DFT results

When tetragonal W4TaN5 in I4/m, No. 87 (3 GPa) is calculated with PBEsol, the lattice parameter a is 7.078 Å, the unit-cell parameter c is 4.113 Å, the theoretical density is 15.89 g/cc, the avg. NN distance rNN is 2.099 Å and the mean distance d_avg of the 6 nearest atoms from the Ta site is 2.098 Å.

When InGa4N5 in R3m is calculated with LDA, the lattice parameter a is 3.217 Å, the unit-cell parameter c is 39.70 Å, the theoretical density is 6.493 g/cc and the avg. NN distance rNN is 1.939 Å.

In experiments on unstrained BiSe (P-3m1), a = 5.99 Å (298 K). In experiments on unstrained BiSe (hexagonal, P-3m1), the density is 8.4 g/cm³. When nevskite (BiSe) in P-3m1 (+1.6% biaxial strain in the (0001) plane) is calculated with PBE+D3(BJ), the lattice parameter a is 4.285 Å, the unit-cell parameter c is 22.18 Å, the theoretical density is 8.134 g/cc, the avg. NN distance rNN is 2.946 Å, the shortest Se–X distance (X in the first shell) is 2.883 Å and the longest Se bond length in the first coordination shell is 3.100 Å.

When trigonal Mo2S3Se in P3m1, No. 156 (uniaxial strain ε = -0.5% along [1-100]) is calculated with PBE+D3(BJ), the lattice parameter a is 3.168 Å, the unit-cell parameter c is 12.24 Å, the theoretical density is 5.712 g/cc, the avg. NN distance rNN is 2.417 Å, the shortest Mo–X distance (X in the first shell) is 2.393 Å and the longest Mo bond length in the first coordination shell is 2.519 Å.

We ran PBEsol on CdZn3Te4 in P3m1 (+2.4% biaxial strain in the (0001) plane) and found that its lattice parameter a is 4.453 Å, its unit-cell parameter c is 14.19 Å, its theoretical density is 5.582 g/cc, its avg. NN distance rNN is 2.664 Å, its shortest Zn–X distance (X in the first shell) is 2.634 Å and its longest Zn bond length in the first coordination shell is 2.695 Å.

We ran PBEsol on HfNb in C2/m and found that its lattice parameter a is 20.23 Å, its unit-cell edge length b is 2.934 Å, its unit-cell parameter c is 5.328 Å, its theoretical density is 11.53 g/cc, its avg. NN distance rNN is 2.848 Å and its lattice parameter β (conventional cell) is 98.34 degrees.

When IrCo2Ni in P3m1 (-0.5% uniaxial strain along [1-100]) is calculated with PBE, the lattice parameter a is 2.607 Å, the unit-cell parameter c is 16.38 Å, the theoretical density is 12.65 g/cc, the avg. NN distance rNN is 2.497 Å, the shortest Ir–X distance (X in the first shell) is 2.602 Å and the longest Ir bond length in the first coordination shell is 2.629 Å.

We ran PBE on Ti5V2C2N5 in R3m (+1.5% biaxial strain in the (0001) plane) and found that its lattice parameter a is 3.042 Å, its unit-cell parameter c is 50.71 Å, its theoretical density is 5.338 g/cc, its avg. NN distance rNN is 2.118 Å, its shortest N–X distance (X in the first shell) is 2.100 Å and its longest N bond length in the first coordination shell is 2.174 Å.

Experimentally, InRh (Pm-3m) has a = 3.196 Å (diffraction). We ran PBEsol on CsCl-type InRh in Pm-3m and found that its lattice parameter a is 3.190 Å, its theoretical density is 11.13 g/cc and its avg. NN distance rNN is 2.763 Å.

We ran r2SCAN on rhombohedral ZrVN2 in R-3m, No. 166 (2 GPa) and found that its lattice parameter a is 3.113 Å, its unit-cell parameter c is 14.73 Å, its theoretical density is 6.859 g/cc, its avg. NN distance rNN is 2.153 Å, its shortest V–X distance (X in the first shell) is 2.130 Å and its longest V bond length in the first coordination shell is 2.130 Å.

We ran r2SCAN on hexagonal Zn3InPAs2 in P-6m2, No. 187 and found that its lattice parameter a is 3.959 Å, its unit-cell parameter c is 10.71 Å, its theoretical density is 5.617 g/cc and its avg. NN distance rNN is 2.483 Å.

In the lab, unstrained KNi2Se2 (ThCr2Si2-type tetragonal, I4/mmm) shows a = 3.893, c = 13.316 Å (15 K, neutron powder diffraction). We ran PBEsol on tetragonal KNi2Se2 in I4/mmm, No. 139 (+0.8% biaxial strain parallel to (001)) and found that its lattice parameter a is 3.907 Å, its unit-cell parameter c is 12.66 Å, its theoretical density is 5.404 g/cc, its avg. NN distance rNN is 2.545 Å, its shortest Se–X distance (X in the first shell) is 2.349 Å and its longest Se bond length in the first coordination shell is 2.349 Å.